Computed values

With PET-OMat-S (machine-learned potential), we obtain for Ag2PdSn (P4/nmm) a cell volume per atom of 18.4 A^3/atom.

With rev-vdW-DF2, we obtain for Hf2ZrTiSe8 (P-3m1) (-1.2% biaxial strain in the (0001) plane) a cell volume per atom of 23.8 A^3/atom.

Calculations on willemite-II trisilicon tetranitride with DFT (PBE) yield a cell volume per atom of 9.9 A^3/atom. In experiments on Si3N4 (P63/m), the volume is 10.40 Å³/atom (295 K, diffraction).

Calculations on LiCo4PBi2 (P4/mmm, #123) with WC (remark: doubtful) yield a cell volume per atom of 19.1 A^3/atom.

With r2SCAN meta-GGA, we obtain for Al5Ga3As8 (P3m1, #156) (P3m1 ordering, 12% unlike pairs) a cell volume per atom of 22.8 A^3/atom.

With DFT (PBEsol), we obtain for ScYCe2O6 (P3m1, #156) (under 4 GPa pressure) a cell volume per atom of 13.1 A^3/atom.

Calculations on Ni3CoTi4Si4 (Pm, #6) with MACE-MPA-0 (machine-learned potential) yield a cell volume per atom of 13.2 A^3/atom.

With rev-vdW-DF2, we obtain for ZnPbO2 (P4/nmm, #129) a cell volume per atom of 18.1 A^3/atom.

With MACE-MPA-0 (machine-learned potential), we obtain for Cd5SeTe4 (R3m, #160) (-1.6% (0001) biaxial strain) a cell volume per atom of 34.7 A^3/atom.

Calculations on Fe5Co3 (Im-3m) with EAM (force field) yield a cell volume per atom of 11.5 A^3/atom.

With GFN1-xTB (tight binding), we obtain for SnGe (F-43m) a cell volume per atom of 28.3 A^3/atom.

Calculations on AlSc3Y2N6 (C2/m, #12) with r2SCAN meta-GGA yield a cell volume per atom of 12.0 A^3/atom.

Calculations on W3Mo2 (C2/m) (-1% biaxial strain in the (010) plane) with PET-OMAD-S (machine-learned potential) yield a cell volume per atom of 15.4 A^3/atom.

Calculations on PbZrO3 (Amm2) with rev-vdW-DF2 yield a cell volume per atom of 14.7 A^3/atom. When it is measured, the volume is 14.36 Å³/atom (diffraction).

Calculations on Al7Fe5Tm (Imm2, #44) with DFT (PBE) yield a cell volume per atom of 14.3 A^3/atom.

Calculations on Ti2BiLuO6 (P4/mmm, #123) (under 2 GPa pressure) with r2SCAN meta-GGA yield a cell volume per atom of 11.8 A^3/atom.

Calculations on Si3C2Ge (P3m1, #156) (under 6 GPa pressure) with PET-OMAD-S (machine-learned potential) yield a cell volume per atom of 12.5 A^3/atom.

Calculations on TaHf3N4 (R-3m, #166) with DFT (PBE) yield a cell volume per atom of 11.5 A^3/atom.

Calculations on wurtzite GaN (P63mc) with GFN1-xTB (tight binding) yield a cell volume per atom of 13.0 A^3/atom. When it is measured, the volume is 11.52 Å³/atom (diffraction).

With SevenNet-l3i5 (machine-learned potential), we obtain for MgZnO2 (Pmn21) (-1% biaxial strain in the (001) plane) a cell volume per atom of 12.8 A^3/atom.

With DFT (PBE), we obtain for Al2CuCo (P4/mmm, #123) a cell volume per atom of 12.5 A^3/atom.

With DFT (PBEsol), we obtain for Ni3RuGe3Si (Pm, #6) (+1.2% (001) biaxial strain) a cell volume per atom of 13.4 A^3/atom.

With MACE-MPA-0 (machine-learned potential), we obtain for TaNbO5 (P2/m) a cell volume per atom of 12.9 A^3/atom.

With MACE-MPA-0+D3(BJ) (machine-learned potential), we obtain for SrPbTi2O6 (P4/mmm) (-2% biaxial strain in the (001) plane) a cell volume per atom of 11.9 A^3/atom.